{"formula": "cubic BiK2O6Ta", "sg": "Fm-3m", "xc": "MACE-MPA-0 (machine-learned potential)", "remark": "without LO-TO splitting", "highest zone-center phonon frequency [cm-1]": 753}
{"formula": "B2 RuAl", "sg": "Pm-3m", "xc": "MACE-MPA-0 (machine-learned potential)", "remark": "without LO-TO splitting", "highest zone-center phonon frequency [cm-1]": 287}
{"formula": "monoclinic hafnium germanate", "sg": "Pc", "xc": "MACE-MPA-0 (machine-learned potential)", "remark": "without LO-TO splitting", "highest zone-center phonon frequency [cm-1]": 740}
{"formula": "trigonal HgPbSTe", "sg": "P3m1", "xc": "MACE-MPA-0 (machine-learned potential)", "remark": "without LO-TO splitting", "highest zone-center phonon frequency [cm-1]": 192}
{"formula": "trigonal Al5As2InSb4", "sg": "P3m1", "xc": "PET-MAD-S 1.6 (machine-learned potential)", "remark": "without LO-TO splitting", "highest zone-center phonon frequency [cm-1]": 359}
{"formula": "Ta2CAl", "sg": "R-3m", "xc": "PET-MAD-S 1.6 (machine-learned potential)", "remark": "without LO-TO splitting", "highest zone-center phonon frequency [cm-1]": 640}
{"formula": "cubic cerium hexaboride", "sg": "Pm-3m", "xc": "DFT-r2SCAN", "remark": "without LO-TO splitting", "highest zone-center phonon frequency [cm-1]": 1303, "experiment": "highest zone-centre phonon 1271 cm⁻¹ (single crystal, 300 K, Raman scattering)"}
{"formula": "trigonal Ge2Se3Sn", "sg": "P3m1", "xc": "DFT-PBEsol", "remark": "without LO-TO splitting", "highest zone-center phonon frequency [cm-1]": 189}
{"formula": "cubic Al3N4Sc", "sg": "Pm-3m", "xc": "DFT-PBEsol", "remark": "without LO-TO splitting", "highest zone-center phonon frequency [cm-1]": 705}
{"formula": "monoclinic Ge5Si9", "sg": "Cm", "xc": "Tersoff (force field)", "remark": "without LO-TO splitting", "highest zone-center phonon frequency [cm-1]": 523}
{"formula": "orthorhombic HfO8Zr3", "sg": "Immm", "xc": "DFT-PBE", "remark": "without LO-TO splitting", "highest zone-center phonon frequency [cm-1]": 753}
{"formula": "rock-salt AgBr", "sg": "Fm-3m", "xc": "DFT (LDA)", "remark": "without LO-TO splitting", "highest zone-center phonon frequency [cm-1]": 97, "experiment": "highest zone-centre phonon 85 cm⁻¹ (25 K, far-infrared reflection)"}
{"formula": "InTe", "sg": "Fm-3m", "xc": "PBE+D3(BJ)", "remark": "without LO-TO splitting", "highest zone-center phonon frequency [cm-1]": 88}
{"formula": "Sn2Si3", "sg": "R-3m", "xc": "GFN1-xTB (tight binding)", "remark": "without LO-TO splitting", "highest zone-center phonon frequency [cm-1]": 380}
{"formula": "SSeW", "case": "2D slab, biaxial in-plane strain ε = +2.4%", "xc": "GFN1-xTB (tight binding)", "remark": "without LO-TO splitting", "highest zone-center phonon frequency [cm-1]": 410}
{"formula": "cadmium(II) iodide", "case": "2D slab, biaxial in-plane strain ε = -1.5%", "xc": "PBEsol+D3", "remark": "without LO-TO splitting", "highest zone-center phonon frequency [cm-1]": 167}